Formula	Symmetry	System	Functional	Remark	Result	measured
LaTa3O9	C2/m, No. 12	uniaxial strain ∥ [010]: +2%	SevenNet-0 (machine-learned potential)	-	E_strained − E_unstrained 3.353 meV atom⁻¹; uniaxial stress σ (positive in tension) 3.761 GPa	-
LaIn2Sn	P4/mmm, No. 123	at the lattice parameters of LaSnPb2	PBE	-	arithmetic mean of the Voigt and Reuss shear moduli 17.45 GPa; Hill-averaged Young's modulus 44.99 GPa; C11 55.86 GPa; C12 24.95 GPa; C13 25.01 GPa; C33 58.73 GPa	-
L12 Fe3Ga	-	+1.5% equibiaxial strain in (001), other strain components zero	PBEsol	-	net magnetization 1.75 μB per atom	-
ordered Ge0.25Sn0.75O2	Pmmm, No. 47	-	PBEsol	-	calculated VBM–CBM gap 0.71 eV	-
PtZrTiS6	-	sheet, +0.75% biaxial strain in its plane	RPBE	-	valence band maximum below the vacuum level 6.14 eV	-
BaSrAsI	R3m, No. 160	-	PBEsol	-	calculated VBM–CBM gap 1.21 eV	-
Ba3Fe2Ge4O14	C2, No. 5	-	r2SCAN	-	calculated E_CBM − E_VBM over the mesh k-points only (may exceed the true Eg, taken as 0 if below 0.1 eV) 1.40 eV	-
ordered Sn0.4Ge0.6Te	C2/m, No. 12	-	rev-vdW-DF2	-	calculated smallest valence-to-conduction band gap at the same k-point 0.329 eV	-
tungsten disulfide (WS2)	P6_3/mmc, No. 194	+3.6% (0001) biaxial strain	GFN1-xTB (tight binding)	-	V/N 18.1 A^3/atom	unstrained WS2 (P63/mmc): volume 17.68 Å³/atom (diffraction)
GeTi2O6	C2	-	PBE	doubtful	effective mass of electrons 1.82 mₑ	-
gamma′-Ni3Al	Pm-3m	-	MACE-MPA-0 (machine-learned potential)	-	K0 160 GPa	bulk modulus 174 GPa
WMoS3Se	-	sheet, +0.8% uniaxial strain in its plane, at right angles to a shortest lattice vector	LDA	doubtful	electron affinity χ 4.54 eV	-
ordered W0.5Mo0.5S2	P-6m2, No. 187	uniaxial strain ∥ [11-20]: -2%	PBE+D3(BJ)	-	a 3.145 Å; c-axis lattice parameter 12.13 Å; density 6.600 g/cm³; average distance from each atom to its closest neighbor 2.393 Å; shortest W nearest-neighbour distance 2.397 Å; distance from W to its farthest first-shell neighbor 2.412 Å	-
titanium (Ti)	Fm-3m, No. 225	-	PBE	-	V/N 17.3 A^3/atom	Ti (P63/mmc): volume 17.64 Å³/atom (diffraction)
beta-tin selenide	Cmcm, No. 63	-	rev-vdW-DF2	without LO-TO splitting	ω_max(Γ) 159 cm^-1	-
FeIr6Au	P4/mmm, No. 123	-	SCAN	-	average DOS within approximately ±0.2 eV of the Fermi level 1.094 states/eV per atom; DOS spin polarization near EF 16.89 %; largest local magnetic moment (spin contribution) 3.237 μB	-
Zr3Al3C5	P63/mmc	on the lattice of Ti3Al3C5	SCAN	-	average DOS within approximately ±0.4 eV of the Fermi level 0.077 states/eV per atom	-
In2Ga3Sb5	C2	-	HSE06	-	calculated smallest valence-to-conduction band gap at the same k-point 0.228 eV	Ga0.6In0.4Sb (alloy, F-43m): band gap 0.4 eV (polycrystal, 300 K, electrical and optical)
face-centered cubic copper	-	-	PBE	-	V/N 12.0 A^3/atom	volume 11.58 Å³/atom (diffraction)
HgSiO3	C2/m	-	PBE	-	effective mass of electrons 0.21 mₑ	-
vacancy-ordered double perovskite Rb2WCl6	Fm-3m	-2% biaxial strain in the (111) plane	r2SCAN	-	average DOS within approximately ±0.2 eV of the Fermi level 1.135 states/eV per atom	-
ordered Mg0.5Zn0.5O	P3m1, No. 156	+0.8% (0001) biaxial strain	rigid-ion Morse (force field)	-	E_strained − E_unstrained 0.661 meV atom⁻¹; mean in-plane normal stress in the tension-positive convention 1.092 GPa	-
WC-type vanadium nitride	P-6m2, No. 187	-	r2SCAN	-	total density of states (TDOS) at EF 0.102 states/eV per atom	-
1T-PtSe2	P-3m1	-	r2SCAN+D3(BJ)	-	V/N 21.0 A^3/atom	volume 20.18 Å³/atom (diffraction)